First-principles data

When MnGe4Se5(110) surface in No. 79 (12.3 Å slab) is calculated with DFT-r2SCAN, the largest spin moment on one atom is 4.373 μB.

When Y2CrMnO6(010) surface in No. 14 (11.3 Å slab) is calculated with r2SCAN+rVV10 (remark: not the ground state), the largest spin moment on one atom is 3.375 μB.

We ran r2SCAN+rVV10 on Ti substituting for Cu in delafossite LaCuO2 in R-3m (1 in 8) (remark: doubtful: differences from other cells or methods may come from unequal k-meshes, smearings or other settings) and found that its largest spin moment on one atom is 1.211 μB.

When a substitutional Mo impurity at the Sn site (Mo(Sn)) in LiNbO3-type zinc metastannate (1-in-8 replacement) is calculated with DFT-r2SCAN (remark: doubtful: two programs disagree under PBEsol), the largest spin moment on one atom is 1.656 μB.

We ran DFT-HSE06 on cubic CaMn7O12 (remark: not the ground state) and found that its largest spin moment on one atom is 3.607 μB.

When Sc3CrS6 in R-3 is calculated with r2SCAN+rVV10, the largest spin moment on one atom is 2.810 μB.

We ran DFT (LDA) on a nanosheet of AuCoF6 in No. 2 (3L) (remark: doubtful) and found that its largest spin moment on one atom is 2.903 μB.

We ran DFT-r2SCAN on a neutral O vacancy (V(O)) (next to 2 Sc) in Ba3Sc2WO9 in No. 164 (30-atom supercell) and found that its largest spin moment on one atom is 0.244 μB.

We ran DFT (LDA) on Hf2MoO6 in No. 12 and found that its largest spin moment on one atom is 0.999 μB.

When YbMnSb2 in P4/nmm is calculated with DFT (LDA), the largest spin moment on one atom is 2.854 μB. Experimentally, YbMnSb2 (orthorhombic Pnma) has an ordered moment of 3.17 μB (single crystal, for Mn, single-crystal neutron diffraction).

We ran AM05 on a substitutional Bi impurity at the S site (Bi(S)) in Cs3KS2 in No. 115 (1-in-8 replacement) (remark: doubtful: differences from other cells or methods may come from unequal k-meshes, smearings or other settings) and found that its largest spin moment on one atom is 0.348 μB.

When a nanosheet of cobalt dibromide (CoBr2) in No. 164 (1L nanosheet) is calculated with DFT (LDA), the largest spin moment on one atom is 2.405 μB.

When a neutral Ca vacancy (V(Ca)) in CaMoSiO5 in No. 15 (32-atom supercell) is calculated with DFT-r2SCAN, the largest spin moment on one atom is 0.800 μB.

When a (11-20) film of RbRuF6 (about 8 Å thick, with Br for the outermost F) is calculated with DFT-r2SCAN, the largest spin moment on one atom is 1.719 μB.

We ran DFT (LDA) on the (110) surface of MgVO3 in Cmcm (4.7 Å film) and found that its largest spin moment on one atom is 0.782 μB.

We ran DFT-HSE06 on a (010) slab of manganese gallate (MnGa2O4) in No. 12 (6.0 Å slab) (remark: not the ground state) and found that its largest spin moment on one atom is 4.373 μB.

We ran DFT-PBEsol on a substitutional Re impurity at the Ca site (Re(Ca)) in cubic calcium metasilicate perovskite (1-in-7 replacement) (remark: doubtful: two programs disagree under PBEsol) and found that its largest spin moment on one atom is 4.129 μB.

We ran DFT-HSE06 on Mo3FeS4 in No. 2 and found that its largest spin moment on one atom is 3.530 μB.

We ran DFT-r2SCAN on Fe2InGa3Se8 in C2 and found that its largest spin moment on one atom is 3.359 μB.

We ran DFT-PBEsol on Nb2VS6 in No. 162 (remark: doubtful: the run may have ended in a false, metastable or unconverged electronic or spin state) and found that its largest spin moment on one atom is 0.000 μB.

When a neutral Pb-on-Te antisite defect (Pb(Te)) (site 1 of 2) in Pb3SSeTe in No. 156 (36-atom supercell) is calculated with DFT-r2SCAN (remark: doubtful: differences from other cells or methods may come from unequal k-meshes, smearings or other settings), the largest spin moment on one atom is 0.588 μB.

When Cs2Cu3SnF12 in No. 166 is calculated with optB88-vdW (remark: not the ground state; doubtful: the moment doesn't fit the electron count, so bands are partly filled on this k-mesh), the largest spin moment on one atom is 0.143 μB. In the lab, Cs2Cu3SnF12 (monoclinic low-temperature phase, P21/c) shows an ordered moment of 0.52 μB (for Cu, 10 K, neutron powder diffraction).

When Cs2K2OsO4(010) surface in No. 12 (12.8 Å slab) is calculated with r2SCAN+D3(BJ), the largest spin moment on one atom is 0.934 μB.

We ran HISS on MnPtNi2N in No. 123 and found that its largest spin moment on one atom is 3.739 μB.

We ran DFT-HSE06 on a neutral H vacancy (V(H)) in Sc2CrH6 in No. 225 (36-atom supercell) (remark: doubtful: the result may have an error that comes from the set-up or the analysis) and found that its largest spin moment on one atom is 0.060 μB.

When Sr2FeO3F in I4mm is calculated with DFT-r2SCAN, the largest spin moment on one atom is 3.779 μB.

When a substitutional Si impurity at the O site (Si(O)) (6-fold site) in orthorhombic potassium niobium oxide (1-in-18 replacement) is calculated with DFT-PBEsol (remark: doubtful: differences from other cells or methods may come from unequal k-meshes, smearings or other settings), the largest spin moment on one atom is 0.647 μB.

We ran DFT-r2SCAN on Mo2CoRh5 in Amm2 (remark: doubtful) and found that its largest spin moment on one atom is 1.636 μB.

When MnCr2WO8 in No. 65 is calculated with DFT-HSE06 (remark: not the ground state), the largest spin moment on one atom is 2.905 μB.

When the (100) surface of LiEuO2 in Pnma (11.3 Å film) is calculated with DFT-HSE06, the largest spin moment on one atom is 5.950 μB.

We ran HISS on KUF6 in No. 148 and found that its largest spin moment on one atom is 0.859 μB.

When the (001) surface of Fe in Fm-3m (6.8 Å film) is calculated with DFT (LDA) (remark: doubtful), the largest spin moment on one atom is 2.510 μB.